DFT results

We ran DFT-r2SCAN on W-site Nb (NbW) in TiWO₅ in Pmm2 (doped with 25% niobium) and found that its cell parameter a is 3.808 Å, its unit-cell edge length b is 12.59 Å, its cell parameter along the c axis is 3.846 Å, its mean dopant-site bond length (CN = 6) is 1.975 Å and its volumetric strain based on volume per atom is 0.478 %.

When O-site P (PO) (site 3 of 4) in Ba₂ZnO₃ in C2/c (1/12 substitution) is calculated with DFT-HSE06, the cell parameter a is 6.067 Å, the unit-cell edge length b is 11.60 Å, the cell parameter along the c axis is 12.70 Å, the avg. dopant–NN distance is 2.310 Å and the volumetric strain based on volume per atom is 6.344 %.

When Pd2SbTe3 in P-3 is calculated with DFT-r2SCAN, the cell parameter a is 8.136 Å and the cell parameter along the c axis is 5.154 Å.

When Zr2AuB2 in Cmmm is calculated with DFT-r2SCAN, the cell parameter a is 3.144 Å, the unit-cell edge length b is 13.34 Å, the cell parameter along the c axis is 3.404 Å, the density is 9.327 g/cm³, the mean nearest-neighbour distance is 2.269 Å and the shortest interatomic distance d_min is 1.726 Å.

As measured, GdSI (hexagonal, P-6) has a density of 4.98 g/cm³ (X-ray density). When GdSI in Pmmn is calculated with rVV10, the cell parameter a is 4.269 Å, the unit-cell edge length b is 5.424 Å, the cell parameter along the c axis is 9.039 Å, the density is 5.018 g/cm³, the mean nearest-neighbour distance is 2.868 Å and the average layer-to-layer distance is 9.039 Å.

We ran r2SCAN+D3(BJ) on Hf3Se2 in I4/mmm and found that its cell parameter a is 3.537 Å, its cell parameter along the c axis is 16.77 Å, its density is 10.98 g/cm³, its mean nearest-neighbour distance is 2.737 Å and its average layer-to-layer distance is 8.385 Å.

When BaAg2Ge2 (I4/mmm) is measured, a = 4.58, c = 10.69 Å (diffraction). When BaAg₂Ge₂ in I4/mmm is calculated with DFT-r2SCAN, the cell parameter a is 4.630 Å and the cell parameter along the c axis is 10.72 Å.

When Y₃Co₂Al₉ in Immm is calculated with DFT-r2SCAN, the cell parameter a is 4.254 Å, the unit-cell edge length b is 9.621 Å and the cell parameter along the c axis is 12.10 Å.

We ran DFT-PBEsol on a (001)-oriented film of Mg₂ZnO₃ (approximately 13 Å thick, {100} in cubic notation) and found that its cell parameter a is 2.994 Å, its mean nearest-neighbour distance is 2.106 Å and its thickness between the outermost atoms is 10.58 Å.

When SrAu6Ga4 in P-6m2 is calculated with DFT-r2SCAN, the cell parameter a is 7.416 Å and the cell parameter along the c axis is 4.362 Å.

When Cu-site Au (AuCu) in NiCu₂Al₃ in P4/mmm (1/8 substitution) is calculated with DFT-r2SCAN, the cell parameter a is 2.936 Å, the cell parameter along the c axis is 8.876 Å, the mean dopant-site bond length (CN = 8) is 2.643 Å and the volumetric strain based on volume per atom is 2.256 %.

When S-site Cl (ClS) (next to 1 Sb) in Rb₂Ba₃Cu₂Sb₂S₁₀ in P1̄ (1/20 substitution) is calculated with DFT-HSE06, the cell parameter a is 7.489 Å, the unit-cell edge length b is 8.857 Å, the cell parameter along the c axis is 9.339 Å, the avg. dopant–NN distance is 3.142 Å and the volumetric strain based on volume per atom is 0.567 %.

When InGaBAs3 in P1 is calculated with DFT-r2SCAN, the cell parameter a is 3.871 Å, the unit-cell edge length b is 6.855 Å and the cell parameter along the c axis is 10.26 Å.

We ran DFT-r2SCAN on Mg-site Na (NaMg) in MgGa₄O₇ in C2/c (1/4 substitution) and found that its cell parameter a is 12.63 Å, its unit-cell edge length b is 8.966 Å, its cell parameter along the c axis is 5.503 Å, its mean dopant-site bond length (CN = 5) is 2.212 Å and its volumetric strain based on volume per atom is 2.048 %.

When Cl-site O (OCl) (site 2 of 2) in Cu₂SnCl₆ in R3 (1/24 substitution) is calculated with r2SCAN+D3(BJ), the cell parameter a is 6.319 Å, the cell parameter along the c axis is 17.68 Å, the avg. dopant–NN distance is 1.770 Å and the volumetric strain based on volume per atom is -1.218 %.

We ran DFT-r2SCAN on O-site P (PO) (site 4 of 8) in HfTa₂TiO₈ in Cm (1/24 substitution) and found that its cell parameter a is 10.89 Å, its unit-cell edge length b is 3.896 Å, its cell parameter along the c axis is 8.048 Å, its mean dopant-site bond length (CN = 3) is 2.358 Å and its volumetric strain based on volume per atom is 3.825 %.

When Rh-site Ag (AgRh) in C15 LaRh₂ in Fd3̄m (1/16 substitution) is calculated with DFT-r2SCAN, the cell parameter a is 7.678 Å, the mean dopant-site bond length (CN = 6) is 2.738 Å and the volumetric strain based on volume per atom is 1.040 %.

We ran DFT-r2SCAN on Pd-site Re (RePd) (site 2 of 2) in TiAl3-type TaPd₃ (doped with 3.7% rhenium) and found that its cell parameter a is 3.921 Å, its cell parameter along the c axis is 7.924 Å, its mean dopant-site bond length (CN = 12) is 2.772 Å and its volumetric strain based on volume per atom is 0.319 %.

When La₂ZnPtO₆ in R3̄ is calculated with DFT-HSE06, the cell parameter a is 5.697 Å, the cell parameter along the c axis is 13.31 Å, the density is 8.449 g/cm³, the mean nearest-neighbour distance is 2.085 Å and the shortest interatomic distance d_min is 2.004 Å.

When MgTi₂Nb in P4/mmm is calculated with DFT-r2SCAN, the cell parameter a is 3.310 Å and the cell parameter along the c axis is 6.801 Å.

When Mn3TeO8 in P2 is calculated with DFT-r2SCAN, the cell parameter a is 4.504 Å, the unit-cell edge length b is 5.510 Å and the cell parameter along the c axis is 4.941 Å.

In experiments on WB2 (P63/mmc), a = 2.981 Å (powder, 300 K, X-ray diffraction). We ran DFT-r2SCAN on hP12-WB2 in P63/mmc and found that its cell parameter a is 3.013 Å and its cell parameter along the c axis is 13.94 Å.

We ran DFT-r2SCAN on Ga₆AlAs₇ in C2 and found that its cell parameter a is 12.68 Å, its unit-cell edge length b is 5.669 Å and its cell parameter along the c axis is 8.963 Å.

When Pd₂AuSn₄ in C2/m is calculated with DFT-r2SCAN, the cell parameter a is 7.570 Å, the unit-cell edge length b is 4.364 Å, the cell parameter along the c axis is 9.651 Å, the density is 9.551 g/cm³, the mean nearest-neighbour distance is 2.752 Å and the mean interatomic distance between palladium and its 8 nearest neighbouring atoms is 2.779 Å.

When Ru-site Fe (FeRu) (next to 8 Al) in TiTa₂Ru₅Al₂ in P4/mmm (doped with 10% iron) is calculated with DFT-r2SCAN, the cell parameter a is 3.081 Å, the cell parameter along the c axis is 15.19 Å, the mean dopant-site bond length (CN = 8) is 2.557 Å and the volumetric strain based on volume per atom is -0.985 %.

We ran DFT-r2SCAN on B substituting for C in Zr4C2O in P-1 (1 in 10) and found that its cell parameter a is 3.289 Å, its unit-cell edge length b is 5.696 Å, its cell parameter along the c axis is 6.355 Å, its mean dopant-site bond length (CN = 6) is 2.339 Å and its volumetric strain based on volume per atom is 0.728 %.

We ran DFT-r2SCAN on Au₂Bi₃ in P6₃/mmc and found that its cell parameter a is 4.844 Å and its cell parameter along the c axis is 13.51 Å.

When PbSnSTe in P1 is calculated with DFT-PBEsol, the cell parameter a is 4.297 Å, the unit-cell edge length b is 7.363 Å and the cell parameter along the c axis is 7.571 Å.

When Al-site Sn (SnAl) (site 4 of 4) in IrCu₂Al₉ in P4/mmm (1/36 substitution) is calculated with DFT-r2SCAN, the cell parameter a is 3.890 Å, the cell parameter along the c axis is 11.70 Å, the mean dopant-site bond length (CN = 12) is 2.864 Å and the volumetric strain based on volume per atom is 1.398 %.

We ran DFT-HSE06 on As-site P (PAs) in Tl₂CuAsO₄ in P2₁ (1/4 substitution) and found that its cell parameter a is 6.660 Å, its unit-cell edge length b is 5.394 Å, its cell parameter along the c axis is 8.891 Å, its mean dopant-site bond length (CN = 4) is 1.545 Å and its volumetric strain based on volume per atom is -1.392 %.

When vanadium-site Cr (Cr_V) in spinel Mg₂VO₄ (1/4 substitution) is calculated with DFT-PBEsol, the cell parameter a is 8.319 Å, the mean dopant-site bond length (CN = 4) is 1.810 Å and the volumetric strain based on volume per atom is -0.295 %.

We ran DFT-r2SCAN on Zn-site Pt (PtZn) in kesterite copper zinc germanium sulfide (1/5 substitution) and found that its cell parameter a is 5.285 Å, its cell parameter along the c axis is 10.63 Å, its mean dopant-site bond length (CN = 4) is 2.360 Å and its volumetric strain based on volume per atom is 0.161 %.